We ran DFT (r2SCAN) on AlHf (space group P4/mmm) and found that its volume is 18.6 Å³/atom.
In experiments on WO2 (P21/c), the volume is 11.09 Å³/atom (diffraction). When WO2 (space group Pnma) is calculated with DFT (r2SCAN), the volume is 10.9 Å³/atom.
When TiInO (space group P4/nmm) is calculated with DFT (r2SCAN), the volume is 16.1 Å³/atom.
We ran r2SCAN+rVV10 on TiSiOF₆ (space group P2₁) and found that its volume is 13.0 Å³/atom.
We ran DFT (r2SCAN) on NaRb₇Ge₆Si₂ (space group Pa3̄) and found that its volume is 35.6 Å³/atom.
We ran r2SCAN+rVV10 on Bi₂LiAsTe₂ (space group P3̄m1) and found that its volume is 28.1 Å³/atom.
When Mg₄SiN₄ (space group Cmcm) is calculated with DFT (r2SCAN), the volume is 11.2 Å³/atom.
When VSbF₈ (space group P2₁/c) is calculated with r2SCAN+rVV10, the volume is 13.8 Å³/atom.
We ran DFT-PBEsol on TaTiMgNaO₆ (space group R3) and found that its volume is 10.9 Å³/atom.
We ran r2SCAN+rVV10 on InNi₃P₅ (space group Pmn2₁) and found that its volume is 14.5 Å³/atom.
We ran DFT (r2SCAN) on Cs2MgFe(CN)6 (space group Fm-3m) and found that its volume is 17.5 Å³/atom.
When Sr2GeO3 (space group Pbcn) is calculated with DFT (r2SCAN), the volume is 16.7 Å³/atom.
When Y2Rh3Pt3B4 (space group P6/mmm) is calculated with DFT (r2SCAN), the volume is 13.6 Å³/atom.
We ran DFT (r2SCAN) on Be2AlO2N (space group P-3m1) and found that its volume is 7.5 Å³/atom.
When HgTiNa (space group P2₁/c) is calculated with DFT (r2SCAN), the volume is 22.4 Å³/atom.
We ran DFT (r2SCAN) on Th3SeS2 (space group Immm) and found that its volume is 24.4 Å³/atom.
When Be₂Ni₃CoMnSi (space group P4̄m2) is calculated with DFT (r2SCAN), the volume is 10.0 Å³/atom.
When MgSc2TaS6 (space group C2/m) is calculated with r2SCAN+rVV10, the volume is 20.2 Å³/atom.
When SnGaO₂ (space group C2/m) is calculated with r2SCAN+rVV10, the volume is 14.6 Å³/atom.
When PrZn3WN5 (space group P21) is calculated with DFT (r2SCAN), the volume is 13.5 Å³/atom.
We ran r2SCAN+rVV10 on AgBaCl₄ (space group Cmc2₁) and found that its volume is 26.0 Å³/atom.
When Mn₃CAs (space group P4̄m2) is calculated with DFT (r2SCAN), the volume is 13.5 Å³/atom.
We ran r2SCAN+rVV10 on MgZrSe3 (space group P21/m) and found that its volume is 23.9 Å³/atom.
When Cu₈Y₇LuGe₈ (space group P3m1) (nonmagnetic calculation) is calculated with r2SCAN+rVV10, the volume is 18.6 Å³/atom.
When Zn₇Mn₂Mg₃K₃P₉ (space group P3m1) is calculated with DFT (r2SCAN), the volume is 20.7 Å³/atom.
Measurements on V5Si3 (I4/mcm) find a volume of 13.21 Å³/atom (diffraction). We ran DFT (r2SCAN) on pentavanadium trisilicide (space group C2/m) and found that its volume is 13.1 Å³/atom.
We ran DFT (r2SCAN) on Sn₁₇Ta₁₂Hf₇ (space group Fmmm) (nonmagnetic calculation) and found that its volume is 20.9 Å³/atom.
We ran DFT (r2SCAN) on CoHfLaSi (space group P2₁/m) and found that its volume is 20.4 Å³/atom.
We ran hybrid DFT (HSE06) on WAl₂O₅ (space group P2₁/c) and found that its volume is 9.4 Å³/atom.
We ran r2SCAN+rVV10 on Ag2RhSiSe5 (space group P21/m) and found that its volume is 22.9 Å³/atom.
When ScSn2 (space group I41/amd) is calculated with DFT (r2SCAN), the volume is 23.5 Å³/atom.
When Tc₄Ti₄Sr₇BaO₂₄ (space group Pmmm) is calculated with DFT (r2SCAN), the volume is 12.3 Å³/atom.